First-principles data

DFT (PBEsol) gives PdCo2B (space group #62) (fixed FeCo2B cell) a mean NN distance of 2.001 Å and an average distance from the Pd site to its 2 nearest neighbors of 2.124 Å.
DFT (PBEsol) predicts that FeGeSi (space group #46) (alternating spin-up and spin-down (100) planes) (remark: doubtful) has an electronic density of states near the Fermi level (within about 0.4 eV) of 0.809 states/eV per atom.
Experimentally, unstrained AgBr (phase not stated) has a band gap of 2.7 eV (single crystal, 4.2 K, indirect). DFT-LDA gives zinc-blende silver bromide ((001) in-plane biaxial strain of +1.5%, no out-of-plane cell relaxation) a computed E_gap of 0.86 eV.
PW91 gives Fe3AlH (space group #221) (ISPIN = 1) (remark: doubtful: it includes the strain energy of another functional's geometry) an energy difference E − E(FM start) of 303.8 meV per Fe atom.
DFT-LDA gives MnAlO3 (space group #2) a largest local magnetic moment (spin contribution) of 3.756 Bohr magnetons.
PBEsol+D3(BJ) predicts that Heusler AuCuZn2 (space group Fm-3m) (+2% uniaxial strain along [111], other dimensions held) has an electronic density of states near the Fermi level (within about 0.2 eV) of 0.249 states/eV per atom and an average band velocity magnitude at E_F of 13.46 10⁵ m/s.
DFT (PBE) gives orthorhombic barium hydride an energy per atom referenced to the P63/mmc structure of -22.62 meV atom⁻¹.
DFT-LDA gives CaSeS (space group #9) a density of 3.760 g/cm^3, a mean NN distance of 2.477 Å, a lattice parameter a of 8.896 Å, a cell length b of 4.343 Å, a unit cell dimension c of 7.948 Å and a lattice angle β of the conventional cell of 119.6 °.
DFT (PBE) predicts that Nb2Se5 (space group #139) has an E_form of -0.32 eV atom⁻¹.
DFT (PBE) gives TaMnB4 (space group #160) ((0001) biaxial strain, ε = +1%) an electronic density of states near the Fermi level (within about 0.2 eV) of 0.400 states/eV per atom, a spin polarisation of the electronic states near the Fermi level of 16.30 % and a largest local magnetic moment (spin contribution) of 1.490 Bohr magnetons.
PBEsol+D3 gives Cd3Hg2S3Se2 (space group R3m) (-1.5% biaxial strain in the (0001) plane) a volume of 24.9 A^3/atom.
r2SCAN+rVV10 predicts that SnPd4Te5Se5 (space group #156) has a lattice parameter a of 3.945 Å, a unit cell dimension c of 25.86 Å, a density of 7.514 g/cm^3, a mean NN distance of 2.675 Å, a shortest Se nearest-neighbour distance of 2.570 Å and a longest Se bond length in the first coordination shell of 2.590 Å.
DFT (PBEsol) predicts that NbAsP (space group #8) (-2.25% axial strain along [010] at fixed cross-section) has an electronic density of states near the Fermi level (within about 0.4 eV) of 0.157 states/eV per atom, an E_strain of 7.263 meV atom⁻¹ and a stress along the uniaxial loading direction (positive for tension) of -5.941 GPa.
PBE+D3(BJ) predicts that In2Ga2SSe3 (space group #156) (uniaxially strained by +0.5% along [1-100]) has an E_strain of 0.137 meV atom⁻¹ and a stress along the uniaxial loading direction (positive for tension) of 0.334 GPa.
r2SCAN+D3(BJ) gives Na2Nb2O3Se3 (space group R3) a computed minimum direct band gap of 0.997 eV.
PET-OMat-S (machine-learned potential) gives Ga2CS (space group #156) a volume of 16.5 A^3/atom.
DFT (PBEsol) gives InGaN2 (space group #8) ((010) in-plane biaxial strain of -2.25%, no out-of-plane cell relaxation) a direction-averaged hole mass m_h (harmonic mean) of 0.247 m₀, an E_strain of 16.93 meV atom⁻¹ and a ⟨σ_∥⟩ (tension positive) of -9.223 GPa.
DFT (PBEsol) predicts that AgLiSb2F12 (space group #166) has a volume of 17.3 A^3/atom.
HSE06@PBE gives W2MoO9 (space group #65) ((010) biaxial strain, ε = -1%) a computed E_gap of 1.85 eV.
revPBE predicts that a 2D form of BiSb5Te9 (uniaxial ΔL/L_0 = +2% along the in-plane direction orthogonal to a shortest lattice vector) has a conduction band minimum below the vacuum level of 4.42 eV.
r2SCAN meta-GGA predicts that a 2D form of HfTaS2Te2 (in-plane strain: +1%, biaxial) has a mean NN distance of 2.605 Å, a thickness t measured between outermost atomic centres of 3.754 Å, a shortest Te nearest-neighbour distance of 2.823 Å and a longest Te bond length in the first coordination shell of 2.875 Å.
In experiments on Pd (Fm-3m), the volume is 14.71 Å³/atom (diffraction). DFT (PBEsol) gives palladium (Pd) (space group #63) a volume of 15.3 A^3/atom.
PBE+U predicts that Ba4Co2O7 (space group #64) has a lattice parameter a of 12.79 Å, a cell length b of 5.848 Å and a unit cell dimension c of 11.63 Å.
r2SCAN meta-GGA predicts that GeSiO4 (space group Cmmm) (+2.25% shear strain between [001] and [100]) (remark: without LO-TO splitting) has a maximum zone-center phonon frequency (no LO-TO splitting) of 907 cm⁻¹.